First-principles data

Calculations on CaCuLaPd in #38 with PBEsol yield a formation energy of -0.43 eV atom⁻¹.
Calculations on Na₂O₂Sr in #164 with PBEsol yield a formation energy of -1.84 eV atom⁻¹.
With r2SCAN, we obtain for Pd2AuZn3 in P4/mmm (+1.5% biaxial strain in the (001) plane, other dimensions held) a lowest Γ-point phonon frequency excluding acoustic modes (imaginary reported as negative) of 52.90 cm-1.
Calculations on ordered In₀.₅Ga₀.₅As₀.₅P₀.₅ in #115 (uniaxial [001] strain of -1.5%) with HSE06 (remark: without LO-TO splitting) yield a highest Γ-point phonon frequency of 351 cm-1.
With HISS+SOC, we obtain for NaSbSe₃ in #12 a calculated lowest direct bandgap of 2.178 eV.
With MS0, we obtain for Al₂MgSrZn in #44 (remark: doubtful: it includes the strain energy of another functional's geometry) a formation energy of -0.24 eV atom⁻¹.
Calculations on Sr2MnO2Cl2 in I4/mmm with r2SCAN-L yield a magnetic moment per atom of 0.68 Bohr magnetons per atom.
Calculations on PtPd2 in Cmcm with PET-OMat-S (machine-learned potential) yield a volume per atom of 15.3 Å^3/atom.
Calculations on ordered CuIn₀.₅Ga₀.₅S₂ in #82 (uniaxial [110] strain of +0.75%) with HSE06 (remark: without LO-TO splitting) yield a highest Γ-point phonon frequency of 343 cm-1.
Calculations on AgInZr in #216 with HSE06 (remark: without LO-TO splitting) yield a highest Γ-point phonon frequency of 187 cm-1.
Calculations on AgCaF₆Y in #143 with mBEEF yield a calculated lowest direct bandgap of 4.093 eV.
With r2SCAN, we obtain for NaO₂Y in #141 an a-axis lattice constant of 4.597 Å, a c of 10.21 Å, a ρ_calc of 4.428 g/cc and an avg. NN distance rNN of 2.288 Å.
Calculations on Se₃TeVW in #156 with LDA yield an electronic density of states near the Fermi level (within about 0.2 eV) of 0.447 states/eV per atom, a degree of spin polarisation around EF of 0.74 % and a maximum spin magnetic moment on a single atom of 0.586 μ_B.
Calculations on L12 MnNi3 in Pm-3m (+2% uniaxial strain along [001]) with r2SCAN yield a volume per atom of 11.2 Å^3/atom. Measurements on unstrained MnNi3 (Pm-3m) find a volume of 11.60 Å³/atom (diffraction).
Calculations on CuSbTe in #62 with HISS yield a volume per atom of 28.5 Å^3/atom.
With HSE06, we obtain for HgTe in #154 (under biaxial strain of -2% in the (112̄0) plane) (remark: without LO-TO splitting) a highest Γ-point phonon frequency of 181 cm-1. Experiment gives HgTe (zinc blende, F-43m) a highest zone-centre phonon of 116 cm⁻¹ (film, 1.5 K, resonant Raman scattering).
Calculations on ordered AuAlSe₀.₅S₁.₅ in #1 with PBEsol yield a direction-averaged hole mass mh (harmonic mean) of 0.393 m0, a G_VRH of 34.49 GPa, an E_VRH of 90.24 GPa, a maximum zone-centre phonon frequency ω_max of the modelled cell of 437.6 cm-1, a formation energy referenced to the C2/c phases of AuAlS₂ and AuAlSe₂ of 7.267 meV atom⁻¹ and a ν (Hill average) of 0.308.
With PBEsol, we obtain for hcp Cd (remark: doubtful) a c of 5.496 Å. Experimentally, it has a = 2.979, c = 5.618 Å.
With LDA, we obtain for C15 NbCr2 in Fd-3m (+1.5% biaxial strain in the (001) plane) (remark: without LO-TO splitting) a highest Γ-point phonon frequency of 423 cm-1.
With HSE06, we obtain for Al₂B₂NP₃ in #5 a calculated band gap Eg of 0.86 eV.
Calculations on Ag₂F₅In in #71 with LDA (remark: doubtful: it includes the strain energy of another functional's geometry) yield a formation energy of -1.81 eV atom⁻¹.
With SevenNet-l3i5 (machine-learned potential), we obtain for Au₇Ni in #225 a bulk modulus K of 161 GPa.
With Stillinger-Weber (force field), we obtain for ordered ZnS₀.₂₅Se₀.₅Te₀.₂₅ in #121 a bulk modulus K of 76 GPa.
With r2SCAN, we obtain for WSnO4 in Pnna (+1.5% biaxial strain in the (001) plane) a lowest Γ-point phonon frequency excluding acoustic modes (imaginary reported as negative) of -35.66 cm-1.
With PET-OMat-S (machine-learned potential), we obtain for AsCsNa₂ in #225 a c11 of 35.53 GPa, a c12 of 9.42 GPa and a c44 of -1.95 GPa.
Calculations on Ag₃FO₄S in #215 (at 8 GPa) with PET-MAD-S 1.6 (machine-learned potential) (remark: without LO-TO splitting) yield a highest Γ-point phonon frequency of 1066 cm-1.
With MS1, we obtain for Sr2RuAlO6 in Fm-3m (+1.5% biaxial strain in the (001) plane, other dimensions held) (remark: not the ground state; doubtful: the cell isn't fully relaxed) a magnetic moment per atom of 0.30 Bohr magnetons per atom.
With MACE-MPA-0 (machine-learned potential), we obtain for Co₂CuGe₄MnSc₂ in #21 (remark: without LO-TO splitting) a highest Γ-point phonon frequency of 292 cm-1.
Calculations on GaNbO₄ in #12 with r2SCAN+rVV10 yield a volume per atom of 12.4 Å^3/atom. As measured, GaNbO4 (C2) has a volume of 12.59 Å³/atom (diffraction).
With PBEsol, we obtain for CaP2 in P21/m a volume per atom of 19.4 Å^3/atom.
With HSE03, we obtain for Pd2Ga3 in P-3m1 (remark: without LO-TO splitting) a highest Γ-point phonon frequency of 213 cm-1.
With r2SCAN, we obtain for ordered In₀.₇₅Ga₀.₂₅Bi in #121 (using the In₃GaSb₄ cell parameters) an electronic density of states near the Fermi level (within about 0.2 eV) of 0.027 states/eV per atom.